With DFT (r2SCAN), we obtain for the Sr_{La} defect in Al3LaNi2 (#191) (1/9 substitution) an a of 5.389 Å, a length of lattice vector c of 4.022 Å, an average of the 18 shortest interatomic distances from the doping site of 3.281 Å and a change in average atomic volume of 0.184 %.
With DFT (PBEsol), we obtain for the PdTi(110) surface (#123) (9.9 Å slab) a vacuum work function of 4.2 eV.
Calculations on HfN3TiZr (#187) with DFT-LDA yield an average DOS within approximately ±0.4 eV of the Fermi level of 0.290 states/eV per atom.
With DFT (r2SCAN), we obtain for the Ag2S6TeV3(10-10) surface (#189) (4.7 Å slab) an avg. NN distance rNN of 2.313 Å, a vertical distance between the film's topmost and bottommost nuclei of 3.585 Å and a minimum interatomic distance of 2.170 Å.
With DFT (PBEsol), we obtain for Mo6NbTa5 (#71) an average DOS within approximately ±0.4 eV of the Fermi level of 0.707 states/eV per atom, a G_VRH of 90.31 GPa, a polycrystalline Young's modulus (Hill) of 241.3 GPa, a Voigt-Reuss-Hill Poisson ratio ν_VRH of 0.336, a polycrystalline longitudinal sound velocity of 5.233 km s⁻¹ and a polycrystalline transverse sound velocity of 2.601 km s⁻¹.
With rev-vdW-DF2, we obtain for GaRh3 (#59) (remark: doubtful: it includes the strain energy of another functional's geometry) a formation energy from the elements of -0.3 eV atom⁻¹.
Calculations on the (100) surface of TiFe2Al5 (I4/mmm) (3.9 Å film) with hybrid DFT (HSE06) (remark: doubtful) yield an average DOS within approximately ±0.2 eV of the Fermi level of 0.307 states/eV per atom.
Calculations on the α-CNb2(010) surface (#62) (7.7 Å slab) with hybrid DFT (HSE06) (remark: doubtful: it includes the strain energy of another functional's geometry) yield a specific surface energy of 3.4 J/m^2.
With PET-OMat-S (machine-learned potential), we obtain for Pt4AuCu (P4/mmm) a compression modulus of 200 GPa.
When Mo2S3Se (alloy, P63/mmc) is measured, the optical gap is 1.79 eV (1 layer, photoluminescence). With GW (G0W0@PBEsol), we obtain for an isolated sheet of Mo2S3Se (#6) (1-layer) a computed band gap of 2.6 eV.
Calculations on the (11-20) surface of Mg4CdTe5 (R3m) (9.1 Å film) with vdW-DF-C09 (remark: doubtful: it includes the strain energy of another functional's geometry) yield a specific surface energy of 0.5 J/m^2.
With DFT (PBEsol), we obtain for Hf2ZrTiN4 (R-3m) a formation energy from the elements of -1.9 eV atom⁻¹.
With DFT (PBEsol), we obtain for the C4NZr5(010) surface (#71) (7.0 Å slab) a specific surface energy of 1.8 J/m^2.
With hybrid DFT (HSE06), we obtain for a (110)-oriented film of LiNi2Si (thickness ≈ 10 Å, Mg substituted for the outermost Li) a computed band gap of 0.0 eV.
With DFT (r2SCAN), we obtain for a (001)-oriented film of SnTa (thickness ≈ 11 Å) an average DOS within approximately ±0.2 eV of the Fermi level of 0.432 states/eV per atom.
As measured, CuO4Rh2 (I41/amd) has an ordered moment of 0.56 μB (for Cu, reduced by quantum fluctuations, at 4 K, by neutron diffraction, on a powder). Calculations on CuO4Rh2 (#141) with hybrid DFT (HSE06) yield an average DOS within approximately ±0.4 eV of the Fermi level of 0.036 states/eV per atom, a spin polarization near EF of -46.27 % and a largest on-site spin moment of 0.741 μ_B.
Calculations on Sr7CaRu4Ga4 (R3m) with hybrid DFT (HSE06) yield a mean atomic volume of 33 Å3/atom.
With DFT (r2SCAN), we obtain for the BaCd2(110) surface (#74) (6.6 Å slab) an avg. NN distance rNN of 3.128 Å, a vertical distance between the film's topmost and bottommost nuclei of 5.583 Å and a minimum interatomic distance of 2.927 Å.
With DFT-LDA, we obtain for Br4InK3 (#139) an effective mass of electrons of 0.45 mₑ.
With r2SCAN0, we obtain for a neutral In-on-Ga antisite (site 2 of 3) in InGa5P6 (Pmm2) (24-atom cell) a computed widest band gap in the vicinity of the Fermi level of 2.957 eV and a computed energy of the lowest unoccupied state relative to the highest occupied state of 2.957 eV.
With r2SCAN+rVV10, we obtain for the Sn_{Ti} defect (site 1 of 3) in CHf4N6Ti3 (#160) (16.7% Sn doping) an average DOS within approximately ±0.4 eV of the Fermi level of 0.291 states/eV per atom.
Calculations on Al4Co3Pt (#229) with DFT (r2SCAN) yield a compression modulus of 180 GPa.
Calculations on the As_{S} defect (site 4 of 4) in MoS8Ta2W (#44) (1/16 substitution) with PET-OMat-S (machine-learned potential) (remark: doubtful: it includes the strain energy of another functional's geometry) yield a substitutional energy of 1.5 eV.
Calculations on Cu substituting for Zn (site 3 of 5) in Ca2Zn7In (C222) (1 in 21) with DFT (r2SCAN) yield an average DOS within approximately ±0.4 eV of the Fermi level of 0.410 states/eV per atom.